compound & space group & system & functional & remark & result & observed \\
\hline
AgBi3 & Imm2 & (031) surface & r2SCAN+rVV10 & - & γ$_{surf}$ 0.47 J/m^2 & - \\
Ag3AsSe3 & R3c & - & DFT (r2SCAN) & - & mass density 6.29 g/cm^3; decomposition energy (negative if stable) 18 meV atom⁻¹; atomization energy per atom 2.86 eV per atom & - \\
Al$_4$MnPt$_2$ & No. 123 & elements: metals & DFT (r2SCAN) & - & formation energy of the most stable exchange antisite pair 1.64 eV & - \\
(101) Br$_2$CaO$_2$Pb$_2$ surface & No. 62 & - & r2SCAN+rVV10 & - & semilocal ionisation potential IP = E$_{vac}$ − E$_V$ 6.69 eV; electron affinity E$_{ea}$ calculated with a semilocal XC functional 3.49 eV & - \\
Y3SiN2 & Pmmn & (001) surface & r2SCAN+rVV10 & - & E$_{vac}$ − E$_F$ 2.75 eV & - \\
(111) L12 Fe$_3$Ga surface & - & slab: large & DFT (r2SCAN) & - & ΔE_H* (r2SCAN) -1.00 eV; r²SCAN adsorption energy of CH$_3$ -0.04 eV; r²SCAN adsorption energy difference ΔE_H − ΔE_CH$_3$ -0.95 eV & - \\
LiO$_8$Ti$_2$V$_3$ & No. 166 & neutral oxygen monovacancy & r2SCAN+U & - & vacancy-induced change in total magnetic moment -0.45 μB & - \\
ordered Mg$_{0.4}$Hg$_{0.2}$Zn$_{0.4}$Se & No. 119 & - & r2SCAN+rVV10 & - & degree of elongation of the equilibrium particle shape 1; flatness of the Wulff polyhedron 1.52; proportion of the equilibrium particle surface occupied by the dominant facet type 36 %; average surface energy of the equilibrium crystal shape 0.47 J/m^2; formation energy E$_f$ of 5 nm NPs -0.842 eV per atom; sphericity of the Wulff shape 0.879 & - \\
AuHf & No. 129 & - & DFT (r2SCAN) & - & formation energy from the elements -0.58 eV per atom & - \\
(100) IrTiZr surface & No. 62 & - & DFT (r2SCAN) & - & γ$_{surf}$ 2.14 J/m^2 & - \\
gadolinium stannate (Gd$_2$Sn$_2$O$_7$) & No. 227 & - & DFT (r2SCAN) & - & bulk modulus B 184 GPa & bulk modulus 192.8 GPa (powder, ultrasonic resonance) \\
ordered BeSn$_{0.5}$Ge$_{0.5}$P$_2$ & No. 82 & - & hybrid DFT (HSE06) & - & theoretical minimum vertical gap between the valence and conduction bands 1.85 eV & - \\
Nd$_2$PtSi$_2$ & No. 12 & - & DFT (r2SCAN) & - & mass density 7.91 g/cm^3; decomposition energy (negative if stable) 19 meV atom⁻¹; DOS(E$_F$) 0.51 per eV per atom & - \\
Er2Mn2O7 & Fd-3m & - & DFT (r2SCAN) & 4f moments left out & maximum local moment m$_{max}$ 2.57 μB; magnetization 0.59 T; energetic preference for ferromagnetism over the lowest-lying alternative ordering 1 meV per magnetic atom & saturation moment per atom 1.718 μB (polycrystal, 2 K, magnetisation to 7 T) \\
(130) O$_5$Sc$_4$ surface & No. 87 & - & DFT (r2SCAN) & - & CH$_4$ adsorption energy ΔE$_{ads}$ in the molecular state from r2SCAN -0.20 eV & - \\
BaNb7O9 & P4/mmm & - & DFT (r2SCAN) & - & cell volume per atom 12.9 Å³ per atom & volume 12.86 Å³/atom (diffraction) \\
KLi2FeO3 & Cmcm & - & r2SCAN+U & - & formation energy from the elements -1.84 eV per atom & - \\
rock-salt cobalt(II) oxide & No. 225 & - & DFT (r2SCAN) & - & formation energy from the elements -1.07 eV per atom & formation enthalpy -57.5 kcal/mol (291 K) \\
Cu$_2$GeS$_3$TeZn & No. 8 & - & DFT (r2SCAN) & - & cell volume per atom 20.4 Å³ per atom & - \\
A15 V3As & Pm-3n & - & DFT (r2SCAN) & - & formation energy from the elements -0.53 eV per atom & - \\
Sr3Cu2Ga3 & C2/m & (001) surface & DFT (r2SCAN) & on the Sr side of (001), with the saddle 0.67 eV below the gas & r2SCAN E$_{act}$ for surface dissociation of H$_2$O (gas-phase initial state) 0.00 eV & - \\
hexagonal FeInO$_3$ & - & start: r²SCAN & DFT (r2SCAN) & - & energy gap E$_g$ of the r²SCAN calculation used as input to G₀W₀ 1.32 eV & - \\
Al$_8$In & No. 139 & - & DFT (r2SCAN) & - & bulk modulus B 83 GPa & - \\
Ba2RhZn & P63/mmc & (0001) surface & r2SCAN+rVV10 & - & γ$_{surf}$ 0.26 J/m^2 & - \\